Simulation summary

[GGA-PBEsol] Ca₂In₃MnS₈ [No. 166]: calculated energy gap = 0.0 eV
[HISS+SOC] YGaPbSi [No. 123]: calculated energy gap = 0.0 eV
[M11] C6H8Cl6Cu2N4 [P-1], -2.4% biaxial strain in the (001) plane (remark: not the ground state): net spin moment = 0.1 μB per atom
[MACE-MPA-0+D3(BJ) (machine-learned potential)] zinc metatitanate [No. 62]: G_H = 89.89 GPa, E_VRH = 233.7 GPa, Poisson's ratio (Voigt–Reuss–Hill average) = 0.300, polycrystalline P-wave velocity = 7.680 km/s, transverse sound velocity v_t of the polycrystalline aggregate = 4.106 km/s, Debye temperature from elastic constants = 632.9 K
[DD-r²SCANH] Bi2O2Se [I4/mmm]: optical transition energy (median) = 4.483 eV
[DFT-LDA] Pb₂NbIrO₆ [No. 225] (remark: without LO-TO splitting): highest-frequency Γ mode without LO–TO splitting = 829 cm^-1
[PET-OMat-S (machine-learned potential)] ferroelectric perovskite cadmium titanium oxide [No. 33]: cell volume per atom = 11 Å³ per atom [experiment: volume = 11.03 Å³/atom (diffraction)]
[r²SCAN] CsGeO₆Cl [No. 149], -1.6% uniaxial strain along [11-20]: CBM effective mass = 0.76 m0
[DFT-LDA] SrP [No. 194], started as wurtzite: electronic density of states near the Fermi level (within about 0.2 eV) = 1.689 states/eV per atom, average Fermi velocity = 1.823 10⁵ m/s
[r²SCAN] Cd₃Zn₅Se₄Te₄ [No. 160], -0.75% uniaxial strain along [0001]: calculated energy gap = 0.5 eV
[PET-OMat-S (machine-learned potential)] Mg₂Fe₃Al [No. 166]: G_H = 56.90 GPa, E_VRH = 141.0 GPa, single-crystal elastic constant C11 = 171.2 GPa, single-crystal elastic constant C12 = 58.15 GPa, single-crystal elastic constant C13 = 44.95 GPa, single-crystal elastic constant C33 = 171.9 GPa
[HSE] BiAsO4 [I41/amd]: cell volume per atom = 14 Å³ per atom [experiment: BiAsO4 (P21/c): volume = 13.35 Å³/atom (diffraction)]
[GGA-PBEsol] Nb₆W₅Ni [No. 71]: cell volume per atom = 16 Å³ per atom
[PET-OMat-S (machine-learned potential)] C₄H₇BrINTe₂ [No. 9], -1% uniaxial strain along [001]: energy difference ΔE with respect to the unstrained lattice = 0.017 meV/atom, uniaxial stress (tension positive) = -0.059 GPa
[r²SCAN] InB₃As₄ [No. 8]: electronic density of states near the Fermi level (within about 0.2 eV) = 0.205 states/eV per atom
[MACE-MPA-0 (machine-learned potential)] KLiMnCl₆ [No. 149]: lowest optical-branch frequency at the BZ center (negative for an imaginary mode) = 43.84 cm^-1